First-principles data

Crystal; Symmetry; Case; Functional; Remark; top zone-centre optical mode [cm⁻¹]; measured
B1 gadolinium nitride; -; -1% biaxial strain in the (110) plane; DFT-PBE; without LO-TO splitting; 168; -
2H-gallium arsenide; -; +0.75% uniaxial strain along [0001]; MACE-MPA-0+D3(BJ) (machine-learned potential); without LO-TO splitting; 255; GaAs (P63mc): highest zone-centre phonon = 267 cm⁻¹ (nanostructure, Raman scattering at room temperature)
trigonal ScInN2; P3m1, trigonal; +2.4% biaxial strain in the (0001) plane; DFT-PBE; without LO-TO splitting; 528; -
cubic RbHgCl3; Pm-3m, cubic; -; DFT-PBE; without LO-TO splitting; 206; -
AlPO4; I-4; -; DFT-PBEsol; without LO-TO splitting; 1093; -
rock salt zirconium nitride; Fm-3m, cubic; -; DFT-PBE; without LO-TO splitting; 477; -
cubic NaCu2; Fd-3m, cubic; -; MACE-MPA-0 (machine-learned potential); without LO-TO splitting; 222; -
Rh2O3(II)-type indium(III) oxide; -; -; DFT (r2SCAN); without LO-TO splitting; 619; In2O3 (cubic bixbyite, Ia-3): highest zone-centre phonon = 628 cm⁻¹ (powder, 300 K, Raman scattering)
orthorhombic In3GaNAs3; Pmm2, orthorhombic; -; PET-OMAD-S (machine-learned potential); without LO-TO splitting; 396; -
trigonal InGaAlP3; P3m1, trigonal; -2.25% uniaxial strain along [1-100], other dimensions held; GFN1-xTB (tight binding); without LO-TO splitting; 399; -
orthorhombic Au4SnSiSb4; Amm2, orthorhombic; -; MACE-MPA-0 (machine-learned potential); "doubtful: it relaxed to a cell whose proportions differ from the given one's by over 8%; without LO-TO splitting"; 317; -
orthorhombic Cu6GeGa; Pmm2, orthorhombic; -; SevenNet-l3i5 (machine-learned potential); without LO-TO splitting; 230; -
rhombohedral Na2TaSbO6; R-3, rhombohedral; -; DFT-PBE; without LO-TO splitting; 864; -
rhombohedral MgCdS2; R-3m, rhombohedral; -0.75% biaxial strain in the (0001) plane; DFT-PBE; without LO-TO splitting; 276; -
TaSi4C5; R3m; -; PET-OMat-S (machine-learned potential); without LO-TO splitting; 845; -
rutile manganese(II) fluoride; -; +3.6% biaxial strain in the (001) plane; MACE-MPA-0 (machine-learned potential); "not the ground state; without LO-TO splitting"; 344; unstrained MnF2 (P42/mnm): highest zone-centre phonon = 476 cm⁻¹ (polarized Raman scattering at room temperature)
Ga2TeSe; P3m1; -; PBE+D3(BJ); without LO-TO splitting; 293; -
GeSi2; I-4m2; +2% uniaxial strain along [001]; DFT-PBE; without LO-TO splitting; 465; -
α-nickel(II) sulfide; P63/mmc, hexagonal; +2.4% biaxial strain in the (0001) plane; DFT (r2SCAN); without LO-TO splitting; 287; unstrained NiS (R3m): highest zone-centre phonon = 370 cm⁻¹ (Raman)
tetragonal HfNbCN; P4/mmm, tetragonal; -; PET-OMAD-S (machine-learned potential); without LO-TO splitting; 594; -
TaV2NbSi4; Pmmm; -; PET-MAD-S 1.6 (machine-learned potential); without LO-TO splitting; 432; -
orthorhombic YZrPt2; Amm2, orthorhombic; -; SevenNet-0 (machine-learned potential); without LO-TO splitting; 142; -
CaH2O2; -; sheet; PBEsol+D3(BJ); without LO-TO splitting; 3700; -
tetragonal Ag3AuCl4; I4/mmm, tetragonal; -; PET-OMat-S (machine-learned potential); without LO-TO splitting; 174; -
half-Heusler ZrCoBi; -; -; DFT (r2SCAN); without LO-TO splitting; 219; -
tetragonal TiSnS4; I-4m2, tetragonal; -; DFT-PBE; without LO-TO splitting; 359; -
cubic NiAl2; Fm-3m, cubic; -; MACE-MPA-0 (machine-learned potential); without LO-TO splitting; 302; -
NbTeSe; -; sheet; DFT-PBEsol; without LO-TO splitting; 282; -
titanium disulfide (TiS2); -; freestanding sheet, on the lattice of TiSe2; RPBE; without LO-TO splitting; 332; -
tetragonal SnZnSe2; P4mm, tetragonal; -; vdW-DF-cx; without LO-TO splitting; 205; -
rhombohedral K2ClBr; R-3m, rhombohedral; +3% uniaxial strain along [11-20]; vdW-DF-cx; without LO-TO splitting; 147; -
tetragonal VZn2Al; P4/mmm, tetragonal; -3% biaxial strain in the (100) plane; DFT (LDA); without LO-TO splitting; 376; -